Task: estimate the r2SCAN + spin-orbit coupling result for ScFe₄P₂ (P4₂/mnm).
Answer: m_orb(Sc) for M ∥ c -0.018 μB, m_orb(Fe) for M ∥ c 0.064 μB, orbital moment per Sc atom (M ∥ a) -0.014 μB and orbital moment per Fe atom (M ∥ a) 0.059 μB

Q: What does G0W0@PBE give for sulvanite copper niobium selenide (on the r2SCAN structure)?
A: The calculated E_g is 2.36 eV.
In the lab, it shows a band gap of 2.14 eV (powder, optical absorption).

Task: estimate the r2SCAN + spin-orbit coupling result for Nb₂Fe₃Ru (P6₃/mmc).
Answer: MAE density -2.26 MJ/m³ and magnetic anisotropy energy (MAE) -0.40 meV per magnetic atom

Q: What does DFT-r2SCAN give for NbRuPtCu (Pmmm)?
A: The V_zz(Pt) is 16.5 ×10²¹ V/m² and the η_Q(Pt) is 0.20.

Task: estimate the r2SCAN+rVV10 shifted to the HSE06 gap result for TlPCl₃ (P1̄).
Answer: α_direct at λ = 589 nm 11 per μm

Q: What does DFT-r2SCAN give for AgAu₄Zn₃ (I4/mmm)?
A: The V_zz(Au) is 6.21 ×10²¹ V/m², the η_Q(Au) is 0.93, the absolute value of eQV_zz/h at the gold nucleus is 82.1 MHz and the highest nuclear quadrupole resonance frequency of gold is 46.6 MHz.

Q: What does DFT-r2SCAN give for La2AuC2 (C2/c)?
A: The V_zz(Au) is 11.6 ×10²¹ V/m² and the η_Q(Au) is 0.74.

Task: estimate the HSE06 + spin-orbit coupling result for α-plumbic oxide.
Answer: σ_aa/τ at zero doping and T = 300 K 0.028 ×10¹⁸ per Ω m s, σ_aa/τ at zero doping and T = 600 K 0.80 ×10¹⁸ per Ω m s, σ_aa/τ at zero doping and T = 900 K 2.9 ×10¹⁸ per Ω m s, σ_b/τ (undoped, 300 K) 0.028 ×10¹⁸ per Ω m s, σ_b/τ (undoped, 600 K) 0.77 ×10¹⁸ per Ω m s and σ_b/τ (undoped, 900 K) 2.8 ×10¹⁸ per Ω m s

Task: estimate the DFT-r2SCAN result for NbRhPt (Cmcm).
Answer: V_zz(Pt) 9.96 ×10²¹ V/m² and η_Q(Pt) 0.26

Task: estimate the r2SCAN+U result for beta-manganese(IV) oxide (P4₂/mnm) (at 300 K).
Answer: phonon frequency at which cumulative κ_lat reaches 50% of the total 152 1/cm and phonon frequency at which cumulative κ_lat reaches 90% of the total 314 1/cm

Q: What does r2SCAN+rVV10 give for Na₄HgI₄ (I4/m)?
A: The absolute value of eQV_zz/h at the mercury nucleus is 36.7 MHz and the highest nuclear quadrupole resonance frequency of mercury is 18.3 MHz.

Q: What does r2SCAN+rVV10 give for Bi₆SiTe₁₀ (R3̄m) (remark: has imaginary modes)?
A: The highest longitudinal-optic mode frequency at the Brillouin zone centre is 223 1/cm.